Simulation summary

crystal	symmetry	system	method	remark	result	experiment
orthorhombic ordered CdS₀.₈Se₀.₂	Imm2	-1.2% uniaxial deformation along [001]	DFT-PBEsol	-	volume 25 Å³ per atom	-
quartz-type germanium dioxide	-	-	DFT-PBE	-	volume 14 Å³ per atom	volume = 13.53 Å³/atom (diffraction)
Tl	Im-3m	-	PET-MAD-S 1.6 (machine-learned potential)	-	volume 31 Å³ per atom	volume = 29.25 Å³/atom (diffraction)
monoclinic Sb₂FeAlO₆	C2/m	-	DFT-PBE	doubtful	largest spin moment on one atom 2.164 μB	-
trigonal ordered Si₀.₅Ge₀.₅	P3m1	-	Tersoff (force field)	-	bulk modulus 86 GPa	-
La2MnFeO6	R-3	+1% uniaxial strain along [0001]	DFT-PBEsol	not the ground state	calculated band gap 0.0 eV	-
CsRb2Cr2F9	P63/mmc	-	PBE+U	-	formation energy -3.1 eV per atom	-
rutile TiO2	P42/mnm	-2.4% biaxial strain in the (100) plane	DFT-PBEsol	-	calculated smallest direct gap 2.049 eV	unstrained TiO2 (rutile, P42/mnm): smallest direct gap = 3.2 eV
tetragonal CoAgZn₂	P4/mmm	(001) plane strained biaxially by -1%	PET-MAD-S 1.6 (machine-learned potential)	-	energy relative to the unstrained cell 0.536 meV/atom; mean in-plane stress, positive in tension -0.670 GPa	-
cubic perovskite SRO	-	-	DFT (LDA)	-	density of states within about 0.2 eV of the Fermi level 0.796 states/eV per atom; spin polarisation near the Fermi level 10.31 %; largest spin moment on one atom 0.640 μB	SrRuO3 (Pnma): ordered moment = 1.4 μB (for Ru, at a low temperature, by neutron diffraction, on a powder)
orthorhombic TiW₂	Cmmm	(001) plane strained biaxially by +1.5%	MACE-MPA-0 (machine-learned potential)	-	energy relative to the unstrained cell 7.978 meV/atom; mean in-plane stress, positive in tension 5.148 GPa	-
1T-niobium ditelluride	P3̄m1	(0001) plane strained biaxially by -3%	vdW-DF-C09	-	density of states within about 0.2 eV of the Fermi level 0.717 states/eV per atom; mean Fermi velocity 4.403 10⁵ m/s; energy relative to the unstrained cell 19.66 meV/atom; mean in-plane stress, positive in tension -3.705 GPa	-
tetragonal cadmium ferrite	I4₁/amd	-	DFT-PBEsol	-	magnetic moment 0.0 μB per atom	-
beta-cesium chromium trichloride	-	-	DFT-PBEsol	not the ground state	magnetic moment 0.8 μB per atom	-
monoclinic CuAl₃	C2/m	+2.4% uniaxial deformation along [100]	DFT-PBEsol	-	longest distance from Cu to its first shell of neighbours 2.871 Å; mean transverse strain -0.953 %	-
cubic Mg₃Al	Pm3̄m	-	DFT-PBEsol	-	elastic constant C44 28.47 GPa; Poisson's ratio (Hill average) 0.271; longitudinal speed of sound in a polycrystal 6.307 km/s; transverse speed of sound in a polycrystal 3.535 km/s; elastic Debye temperature 426.9 K	-
rock-salt lanthanum monotelluride	Fm3̄m	-	DFT-r2SCAN	-	elastic constant C44 9.84 GPa; Poisson's ratio (Hill average) 0.324; longitudinal speed of sound in a polycrystal 3.735 km/s; transverse speed of sound in a polycrystal 1.907 km/s; elastic Debye temperature 196.0 K	Debye temperature = 175 K (calorimetric, low-temperature specific heat)
hexagonal ordered Ge₀.₅Si₀.₅O₂	P6₃	-	PBE+D3(BJ)	doubtful: it includes the strain energy of another functional's geometry	formation energy -2.2 eV per atom	-
Si3GeSn2	Imm2	-1% biaxial strain in the (001) plane	DFT-r2SCAN	-	volume 25 Å³ per atom	-
PbBr2	-	sheet	PBE0@PBE	-	ionization energy 8.0 eV	-
MgSn2ZnO4	P4/nmm	-	rVV10	-	lattice constant a 3.918 Å; lattice constant c 16.21 Å; density 5.218 g/cm³; mean distance to the nearest neighbour 2.088 Å	-
monoclinic ordered SnS₁.₅Se₀.₅	Pm	(100) plane strained biaxially by +2%	PBE+D3(BJ)	-	lattice constant a 5.730 Å; lattice constant b 3.783 Å; lattice constant c 6.543 Å; density 4.830 g/cm³; mean distance to the nearest neighbour 2.624 Å; shortest distance from Se to its first shell of neighbours 2.712 Å	-
Ag5CuSn2	P21/m	+1.2% uniaxial strain along [001]	PET-OMat-S (machine-learned potential)	-	volume 19 Å³ per atom	-
wolframite indium tantalate	-	-	MACE-MPA-0 (machine-learned potential)	-	volume 13 Å³ per atom	volume = 11.98 Å³/atom (diffraction)
monoclinic Ag₃Au₂InSn₂	Pm	-0.8% uniaxial deformation along [001]	DFT-r2SCAN	-	lattice constant a 5.674 Å; lattice constant b 4.195 Å; lattice constant c 7.061 Å; density 10.72 g/cm³; mean distance to the nearest neighbour 2.829 Å; shortest distance from Ag to its first shell of neighbours 2.810 Å	-
Sn2Si3C4Ge	P3m1	-1.5% biaxial strain in the (0001) plane	DFT (LDA)	-	density of states within about 0.2 eV of the Fermi level 0.147 states/eV per atom	-
orthorhombic Sr₂ZrTiO₆	Pmm2	-	MACE-MPA-0 (machine-learned potential)	-	volume 14 Å³ per atom	-
trigonal HfTaNbN₃	P3m1	-	DFT-PBEsol	-	calculated band gap 0.0 eV	-
rhombohedral AuNiSeTe	R3m	under 12 GPa	DFT-PBEsol	-	mean Fermi velocity 6.539 10⁵ m/s	-
Si3GeTa2	F222	-	DFT-r2SCAN	-	volume 16 Å³ per atom	-
δ-titanium nitride	-	-	DFT (LDA)	doubtful: it includes the strain energy of another functional's geometry	formation energy -2.5 eV per atom	formation enthalpy = -1.75 eV/atom (rock-salt (B1), 293 K)
TiNbCo4	Pmma	+2.4% biaxial strain in the (010) plane, other dimensions held	DFT-PBE	-	magnetic moment 0.3 μB per atom	-